Simulation summary

According to rev-vdW-DF2, TaSi₄C₃Ge₂ (space group R3m, rhombohedral) has a volume of 14 Å³/atom.
According to PBE, orthorhombic ZnGeN2 (space group Pna21) has an orientationally averaged effective hole mass (harmonic average) of 0.443 mₑ.
According to PBE, SnCdO₃ (space group Cm, monoclinic) (under biaxial strain of -1% in the (100) plane) has a maximum distance from Cd to its first-shell neighbors of 2.348 angstrom and a strain perpendicular to the (100) plane of 0.778 %.
According to r2SCAN, CdSnZnO3 (space group P4mm) (remark: doubtful: it includes the strain energy of another functional's geometry) has a ΔHf of -1.2 eV atom⁻¹.
At the GW (G0W0 from PBE) level, cinnabar HgTe (with the lattice vectors of CdTe) shows a computed band gap of 0.7 eV. In the lab, unstrained HgTe (F-43m) shows a band gap of 0.0 eV (300 K).
At the optB88-vdW level, LuNaO₂ (space group I4₁/amd, tetragonal) (under biaxial strain of +1.5% in the (001) plane) shows a computed smallest valence-to-conduction band gap at the same k-point of 3.870 eV.
At the MACE-MPA-0 (machine-learned potential) level, SnSi₄C (space group Cm, monoclinic) shows a ΔHf of 0.3 eV atom⁻¹.
At the PBEsol level, Ti₂CaBaO₆ (space group Fm-3m, cubic) (with the lattice vectors of BaSrTi₂O₆) shows a computed band gap of 1.8 eV.
At the rVV10 level, 2H-WTe₂ (space group P6₃/mmc, hexagonal) (remark: doubtful) shows a mass density of 9.126 g/cc. Experimentally, WTe2 (Pmn21) has a density of 9.43 g/cm³.
According to rev-vdW-DF2, CuSb₄AlTe₈ (space group C2/m, monoclinic) (-2% axial strain in the [010] direction) has a maximum distance from Sb to its first-shell neighbors of 3.320 angstrom and an average strain perpendicular to the loading direction of 0.642 %.
According to GW (G0W0 from PBEsol), Mg₃CdO₄ (space group P-4m2, tetragonal) has a computed band gap of 3.2 eV.
At the PBEsol level, Ga₄TeSeS₂ (space group Fmm2, orthorhombic) shows a ΔHf of -0.4 eV atom⁻¹.
According to SevenNet-l3i5 (machine-learned potential), IrRu₆ (space group P-3m1, trigonal) (P = 6 GPa) has a volume of 14 Å³/atom.
According to PBEsol, FeZr₆Te₂ (space group P-62m, hexagonal) (-3% axial strain in the [1-100] direction) has a length of lattice vector a of 7.582 angstrom, a cell parameter along the c axis of 3.592 angstrom, a mass density of 7.816 g/cc, a mean nearest-neighbour distance of 2.765 angstrom, a minimum first-shell distance around Te of 2.912 angstrom and a maximum distance from Te to its first-shell neighbors of 3.018 angstrom. As measured, unstrained FeZr6Te2 (P-62m) has a = 7.752, c = 3.626 Å (single crystal, single-crystal diffraction).
At the PBE+D3(BJ) level, CsAgFCl (space group P4/mmm) shows a computed smallest valence-to-conduction band gap at the same k-point of 0.928 eV.
According to PBEsol, PtAu (space group R-3m) has a volume of 16 Å³/atom.